First-principles data

BeZnSi2Sb4 (space group I-4) by GGA-PBEsol -> hole mass (harmonic mean over directions) 0.144 m_e, shear modulus (Hill average) 36.43 GPa, Young's modulus (Hill average) 90.74 GPa, elastic constant C11 93.77 GPa, elastic constant C12 42.36 GPa, elastic constant C13 42.01 GPa
aluminum nitride (space group P4_2/mnm), (110) in-plane biaxial strain of +1% by r²SCAN -> volume 11 Å³ per atom; vs measured: unstrained AlN (P63mc): volume = 10.43 Å³/atom (diffraction)
WPtCd (space group P4/nmm), (001) in-plane biaxial strain of +1.5% by SG4 -> density of states within about 0.2 eV of the Fermi level 0.497 states/eV per atom, energy relative to the unstrained cell 8.847 meV/atom, mean in-plane stress, positive in tension 5.288 GPa
CaMg6In2 (space group P4/mmm) by PET-OMat-S (machine-learned potential) -> lowest optical phonon at the zone centre (negative if imaginary) 56.04 cm⁻¹